tetragonal Sr₂Fe₂OSe₂F₂ (space group I4/mmm, no. 139), spin-polarized, FM; DFT (LDA) (remark: doubtful: it includes the strain energy of another functional's geometry); heat of formation -2.2 eV atom⁻¹
rhombohedral CdFeC₂O₆ (space group R3̄, no. 148); DFT (PBEsol); volume 10 Å^3/atom
monoclinic ordered SnTaSe₃.₅Te₀.₅ (space group Pm, no. 6); rev-vdW-DF2; calculated VBM–CBM gap 0.0 eV
trigonal LiHf₂Cl₆ (space group P3̄1m, no. 162), under 1.5 GPa; HISS; near-Fermi-level density of states (DOS, window half-width ≈ 0.2 eV) 0.529 states/eV per atom
Hf2NiSi2 (space group C2/m), +1.2% biaxial strain in the (001) plane; DFT (PBEsol); calculated VBM–CBM gap 0.0 eV
RhFe7 (space group Fm-3m); hybrid DFT (HSE06); near-Fermi-level density of states (DOS, window half-width ≈ 0.2 eV) 0.442 states/eV per atom; electron spin polarization in an energy window around E_F -61.95 %; largest local spin magnetic moment μ_spin 3.271 μB
trigonal SrPbH₂O₂ClBr (space group P3m1, no. 156); DFT (r2SCAN); electron band mass 0.51 mₑ
rhombohedral SnReF₆ (space group R3̄, no. 148); DFT (r2SCAN); hole effective mass (harmonic mean over directions) 2.611 mₑ; largest local spin magnetic moment μ_spin 2.423 μB
tetragonal Zr₂N₂O (space group I4/mmm, no. 139), (100) plane strained biaxially by +3%; hybrid DFT (HSE06) (remark: doubtful); hole effective mass (harmonic mean over directions) 0.634 mₑ
tetragonal Cs₂CoF₅ (space group P4/mmm, no. 123); MS1; near-Fermi-level density of states (DOS, window half-width ≈ 0.4 eV) 0.405 states/eV per atom; largest local spin magnetic moment μ_spin 3.162 μB
tetragonal Fe₂Ni₉Pb (space group P4/mmm, no. 123); DFT (PBEsol) (remark: without LO-TO splitting); highest optical phonon frequency at Γ 285 cm-1
TiCo7 (space group P-6m2), +0.75% biaxial strain in the (0001) plane; v2-sregTM (remark: doubtful); net spin moment 1.1 μB/atom
tetragonal MgAg₂SnSe₄ (space group I4̄2m, no. 121), (110) plane strained biaxially by -0.75%; AM05 (remark: doubtful: the gap is so narrow that the bands may be crossed or inverted); calculated VBM–CBM gap 0.1 eV
triclinic V₃Se₄ (space group P1̄, no. 2), [001] axis strained uniaxially by -1.5%; PET-OMat-S (machine-learned potential); volume 18 Å^3/atom; vs expt.: unstrained V3Se4 (C2/m): volume 18.24 Å³/atom (diffraction)
monoclinic C₁₃H₁₀N₄Se₅ (space group C2, no. 5); rVV10; calculated min. direct gap 0.652 eV
trigonal W₂Si (space group P3̄1m, no. 162), (0001) plane strained biaxially by +2%; DFT (PBEsol); reflectance (589 nm) 50.62 %; refractive index at a wavelength of 589 nm 4.575; refractive index at a wavelength of 193 nm 1.353; extinction coefficient κ (λ = 193 nm) 2.674